Simulation summary

Task: estimate the DFT-PBEsol result for ordered Si1.5Ge0.5C [I-4m2].
Answer: cell volume per atom 13.1 Å3/atom

Task: estimate the DFT-PBEsol result for MoSi2-type Al2Fe [I4/mmm].
Answer: cell volume per atom 12.5 Å3/atom

Q: What does DFT-PBEsol give for AsP2Ta3 [Cm]?
A: The cell volume per atom is 16.0 Å3/atom.

Q: What does DFT-PBEsol give for MgAuF3 [Pm-3m]?
A: The cell volume per atom is 12.1 Å3/atom.

Q: What does rev-vdW-DF2 give for chalcopyrite AlCuS2?
A: The cell volume per atom is 18.6 Å3/atom.
Experimentally, it has a volume of 18.57 Å³/atom (diffraction).

Task: estimate the DFT-PBEsol result for Pb3S5Sn2 [C2/m].
Answer: cell volume per atom 24.8 Å3/atom

Task: estimate the PET-MAD-S 1.6 (machine-learned potential) result for Te [C2].
Answer: cell volume per atom 36.5 Å3/atom
Measurements on Te (P3221) find a volume of 33.77 Å³/atom (diffraction).

Q: What does PET-OMat-S (machine-learned potential) give for HgBa2CuO4 [P4/mmm]?
A: The cell volume per atom is 19.0 Å3/atom.

Task: estimate the r2SCAN+D3(BJ) result for ordered MoS1.5Se0.5 [C2/m].
Answer: cell volume per atom 18.6 Å3/atom

Q: What does PET-MAD-S 1.6 (machine-learned potential) give for ordered KMg0.5Zn0.5F3 [Fm-3m]?
A: The cell volume per atom is 12.9 Å3/atom.

Task: estimate the PBE+D3(BJ) result for SSnTe [Pm].
Answer: cell volume per atom 26.4 Å3/atom

Task: estimate the MEAM (force field) result for CoNi [R-3m].
Answer: cell volume per atom 11.0 Å3/atom

Q: What does SevenNet-0 (machine-learned potential) give for Sc3AlIn2N6 [Cm]?
A: The cell volume per atom is 11.6 Å3/atom.

Q: What does DFT-PBEsol give for ordered HfGe0.5Si1.5N4 [Cm]?
A: The cell volume per atom is 10.5 Å3/atom.

Q: What does DFT-PBEsol give for Pb6S5Se [P-3m1]?
A: The cell volume per atom is 26.0 Å3/atom.

Q: What does PET-OMat-S (machine-learned potential) give for C4Cr3Nb [C2/m]?
A: The cell volume per atom is 9.4 Å3/atom.

Task: estimate the DFT-PBE result for Al3Ga2InN6 [Cm].
Answer: cell volume per atom 11.9 Å3/atom

Task: estimate the PET-OMat-S (machine-learned potential) result for WMoSi4 [P21/m].
Answer: cell volume per atom 13.6 Å3/atom

Task: estimate the DFT-PBEsol result for CrF4Li [P2/m].
Answer: cell volume per atom 10.7 Å3/atom

Task: estimate the DFT-PBE result for ScAlN2 [C2/m].
Answer: cell volume per atom 10.0 Å3/atom

Task: estimate the PET-OMAD-S (machine-learned potential) result for ClNOs2P2 [Pc].
Answer: cell volume per atom 13.7 Å3/atom

Task: estimate the DFT-PBEsol result for Ta2VN3 [P-62m].
Answer: cell volume per atom 10.6 Å3/atom

Task: estimate the DFT-PBE result for Ti2Pd3 [Cmcm].
Answer: cell volume per atom 15.7 Å3/atom
In experiments on it, the volume is 15.33 Å³/atom (diffraction).

Task: estimate the PET-OMAD-S (machine-learned potential) result for monoclinic AlNbO4.
Answer: cell volume per atom 11.8 Å3/atom